Calculated properties

tin(II) selenide (space group I4/m), (001) biaxial strain, ε = -0.8% / PBEsol / volume: 31.3 Å³/atom [measured: unstrained SnSe (Fm-3m): volume = 27.27 Å³/atom (diffraction)]
CoNiV4Se8 (space group P-1), at 5 GPa / r2SCAN / lattice constant a: 6.515 Å / lattice constant b: 6.673 Å / lattice constant c: 6.704 Å / density: 6.976 g/cm³ / mean distance to the nearest neighbour: 2.402 Å / shortest distance from Ni to its first shell of neighbours: 2.406 Å